At the r2SCAN+SOC level, a substitutional Sr impurity at the K site (Sr(K)) in Cd1 K2 O2 [Pbcn] (site fraction 1/16) shows a calculated widest DOS gap near the Fermi level EF of 1.701 eV and a calculated E_LUMO − E_HOMO of 0.000 eV.
According to HSE, a substitutional Pb impurity at the Cd site (Pb(Cd)) in chalcopyrite CdGeP2 [I-42d] (site fraction 1/10) has a calculated widest DOS gap near the Fermi level EF of 0.791 eV and a calculated E_LUMO − E_HOMO of 0.791 eV. In experiments on undoped CdGeP2 (chalcopyrite, I-42d), the band gap is 1.8 eV (298 K).
At the r2SCAN+rVV10 level, a substitutional Ag impurity at the Cu site (Ag(Cu)) in stannite Cu2CoGeS4 (site fraction 1/8) (remark: not the ground state) shows a calculated widest DOS gap near the Fermi level EF of 0.315 eV and a calculated E_LUMO − E_HOMO of 0.315 eV.
At the DD-r2SCANH level, C6 Cd2 N6 Os1 [P-31m] shows a calculated widest DOS gap near the Fermi level EF of 4.909 eV and a calculated E_LUMO − E_HOMO of 4.909 eV.
According to PBE0, a neutral Zn-on-Cd antisite defect (Zn(Cd)) in ordered Cd0.25Zn0.75O [R-3m] (periodic cell with 32 atoms) has a calculated widest DOS gap near the Fermi level EF of 2.678 eV and a calculated E_LUMO − E_HOMO of 2.678 eV. Experiment gives Cd0.25Zn0.75O (alloy, P63mc) a band gap of 2.46 eV (film, near-band-edge luminescence).
At the r2SCAN-L level, a substitutional Al impurity at the Hg site (Al(Hg)) in Hg1 I1 Sb1 Te1 [Cm] (site fraction 1/6) shows a calculated widest DOS gap near the Fermi level EF of 0.246 eV and a calculated E_LUMO − E_HOMO of 0.000 eV.
At the LDA level, S substituting for Se (next to 2 Pt and 1 Sn) in SnPtSe4 [C2/m] (1 in 24) shows a calculated widest DOS gap near the Fermi level EF of 0.526 eV and a calculated E_LUMO − E_HOMO of 0.526 eV.
At the SOGGA11 level, a substitutional W impurity at the Nb site (W(Nb)) in Cu3 Nb2 O8 [P-1] (site fraction 1/4) (remark: not the ground state) shows a calculated widest DOS gap near the Fermi level EF of 1.486 eV and a calculated E_LUMO − E_HOMO of 0.000 eV. When Cu3 Nb2 O8 (P-1) is measured, the band gap is 2.5 eV (film, 145 nm, 295 K, UV-vis absorption edge).